First-principles data

We ran MACE-MPA-0 (machine-learned potential) on NbTa3Co8 (P3m1) and found that its lowest Γ-point phonon frequency excluding acoustic modes (imaginary reported as negative) is 62.38 cm-1.

We ran hybrid DFT (HSE06) on ErNbO4 (I-4m2) (+2% biaxial strain in the (001) plane) and found that its maximum spin magnetic moment on a single atom is 2.957 μ_B.

We ran DFT-PBE on Sm3Mn4Si4 (Immm) and found that its lattice parameter along the a axis is 4.167 Å, its b is 6.813 Å and its unit-cell parameter c is 13.80 Å.

We ran DFT (r2SCAN) on sodium orthoantimonate (Na$_3$SbO$_4$) (P$\bar{4}$3n, #218) and found that its direction-averaged hole mass m$_h$ (harmonic mean) is 3.170 mₑ.

We ran DFT-PBEsol on ScGe$_2$NbO$_8$ (I$\bar{4}$, #82) (uniaxial strain ε = +2% along [001]) and found that its average Poisson strain is -0.407 %.

When the magnesium zinc oxide MgZn$_3$O$_4$ (P3m1, #156) (ε$_{biax}$ = +0.5% in the (11$\bar{2}$0) plane) is calculated with DFT-PBEsol, the calculated min. direct gap is 1.077 eV. When MgZn3O4 (alloy, P63mc) is measured, the band gap is 3.83 eV (film, optical absorption).

We ran DFT (r2SCAN) on aluminum antimonide (AlSb) (Pmmn, #59) (ε$_{biax}$ = -1.6% in the (100) plane) and found that its lowest Γ-point phonon frequency excluding acoustic modes (imaginary reported as negative) is -28.04 cm-1.

When Cu$_3$Al$_2$ intermetallic (C2/m, #12) (ε$_{biax}$ = +1.5% in the (001) plane) is calculated with DFT-PBEsol, the distance from Cu to its farthest first-shell neighbor is 3.222 Å.

When AgTlV2O6 (C2/c) is calculated with DFT (r2SCAN), the maximum spin magnetic moment on a single atom is 0.000 μ_B.

We ran non-SCC DFTB (tight binding) on 19H-silicon carbide (ε$_{biax}$ = -1% in the (10$\bar{1}$0) plane) and found that its strain energy per atom is 3.515 meV atom⁻¹ and its mean biaxial stress (tension positive) is -5.508 GPa.

We ran DFT (r2SCAN) on calcite-type GaBO3 (R-3c) (+1.2% biaxial strain in the (0001) plane) and found that its strain energy per atom is 3.862 meV atom⁻¹ and its mean biaxial stress (tension positive) is 6.212 GPa.

We ran PBE+D3(BJ) on W$_2$Mo$_2$Se$_7$Te (P3m1, #156) (+3% biaxial (0001) strain at constant perpendicular cell length) and found that its mean nearest-neighbor separation is 2.571 Å, its d$_{min}$(W–first shell) is 2.562 Å and its distance from W to its farthest first-shell neighbor is 2.563 Å.

When HfSnSSe$_3$ (P3m1, #156) (ε$_{biax}$ = +2% in the (0001) plane) is calculated with r2SCAN+D3(BJ), the electron effective mass is 0.44 mₑ.

We ran PBE0@PBE on AlInGa4As6 (Cm) (+1.2% biaxial strain in the (001) plane) and found that its calculated min. direct gap is 1.705 eV.

When a two-dimensional (2D) nanosheet of tin disulfide (SnS$_2$) (strained +3% along both in-plane axes) is calculated with DFT-PBEsol, the lowest Γ-point phonon frequency excluding acoustic modes (imaginary reported as negative) is 190.4 cm-1.

When the barium aluminum titanium oxide Ba$_3$Al$_2$TiO$_8$ (Cm, #8) is calculated with DFT-PBEsol, the E$_{form}$ is -2.8 eV atom⁻¹.